First-principles data

According to PET-MAD-S 1.6 (machine-learned potential), AgSn2Te3 (space group Immm) (+3% uniaxial strain along [010]) has a lowest zone-center optical phonon frequency (negative if imaginary) of -46.53 1/cm. At the HSE06 level, tetragonal LaIrGe₃ (space group I4mm) (remark: without LO-TO splitting) shows a highest Γ-point phonon frequency of 259 1/cm. At the r2SCAN level, PtS (space group P42/mmc) shows a cell volume per atom of 18.7 A^3/atom. In experiments on it, the volume is 18.36 Å³/atom (diffraction). At the MACE-MPA-0 (machine-learned potential) level, hexagonal Ti₂VB₆ (space group P6/mmm) shows an E_form of -0.96 eV per atom. According to PET-OMAD-S (machine-learned potential), monoclinic Ga₃Al₂AsN₂P₂ (space group Cm) (remark: without LO-TO splitting) has a highest Γ-point phonon frequency of 672 1/cm. According to r2SCAN, tetragonal Mg₄ZnSe₅ (space group I-4m2) has a directionally averaged hole effective mass (harmonic mean) of 0.593 m0. According to PET-MAD-S 1.6 (machine-learned potential), monoclinic ScAl₃N₄ (space group Pm) has a cell volume per atom of 11.3 A^3/atom. At the rMS-RPBEl level, monoclinic K₂NaLiCu₄Se₄ (space group C2/m) (remark: doubtful: it includes the strain energy of another functional's geometry) shows an alloy formation enthalpy from the P-3m1 parent compounds KNaCu₂Se₂ and KLiCu₂Se₂ of 13.39 meV atom⁻¹.